Computed values

We ran HSE06 hybrid DFT on a neutral Mg vacancy (site 1 of 2) in Mg2ScVO6 [R3] (40-atom cell) (remark: doubtful) and found that its theoretical maximum bandgap in the neighbourhood of the Fermi energy is 2.185 eV.
When the LiLuSTe (11-20) surface [P3m1] (8.2 Å film) is calculated with r2SCAN meta-GGA, the surface energy is 0.58 J/m².
We ran r2SCAN meta-GGA on the LaCuAlSi2 (100) surface [I-4m2] (4.1 Å film) and found that its electron work function is 3.85 eV.
We ran DFT-LDA on the CsVSe2 (001) surface [C2/c] (5.3 Å film) and found that its E_vac − E_VBM is 4.08 eV.
When Co4Ni3Ag [P-4m2] is calculated with r2SCAN meta-GGA, the DOS within ~0.4 eV of E_F is 0.933 states/eV per atom, the spin polarization near the Fermi level is -70.27 % and the maximum local spin moment is 1.988 Bohr magnetons.
When Ba substituting for Lu in LuPO4 [I41/a] (1 in 4) is calculated with r2SCAN meta-GGA, the average distance from the impurity site to the 8 nearest atoms is 2.902 angstrom and the volume change per atom is 32.08 %.
When the InGa2P3 (100) surface [C2] (5.9 Å film) is calculated with r²SCAN+D3(BJ)-ATM+SOC (remark: doubtful: it includes the strain energy of another functional's geometry), the surface energy is 0.99 J/m².
We ran HSE06 hybrid DFT on the double perovskite In2MnNiO6 (010) surface (8.0 Å film) and found that its E_vac − E_VBM is 7.23 eV.
When a P-on-C substitution (site 4 of 8) in TiSi3C4 [P3m1] (12.5% P) is calculated with DFT (PBEsol), the theoretical HOMO-LUMO gap is 0.000 eV.
When Al4C3 (aluminum carbide) [C2/m] is calculated with r2SCAN meta-GGA, the median energy of optical transitions is 6.339 eV.
We ran optPBE-vdW on the YScTe3 (010) surface [P2_1/m] (4.2 Å film) (remark: doubtful: it includes the strain energy of another functional's geometry) and found that its surface energy is 0.47 J/m².
When a neutral Ge vacancy in Ag2HgGeS2Te2 [Fmm2] (32-atom cell) is calculated with r2SCAN meta-GGA, the largest displacement magnitude among host-lattice atoms is 0.648 angstrom.
We ran r²SCAN+D3(BJ) on AuGaS2 [Ibam] and found that its bulk modulus B_0 is 33 GPa.
We ran r2SCAN meta-GGA on the Y2Cr2CSi2 (100) surface [C2/m] (8.5 Å film) (remark: doubtful) and found that its maximum local spin moment is 3.100 Bohr magnetons.
We ran rVV10 on an ultrathin sheet of GeI2 (germanium diiodide) [R-3m] (3 layers) and found that its theoretical minimum direct band gap is 2.005 eV. Measurements on bulk GeI2 (P-3m1) find a band gap of 2.59 eV (optical measurement).
We ran HSEsol on a (010)-cut slab of FrLi2As (about 14 Å thick (on the ordered crystal's own axes), with Na for the outermost Li) and found that its E_vac − E_VBM is 2.08 eV.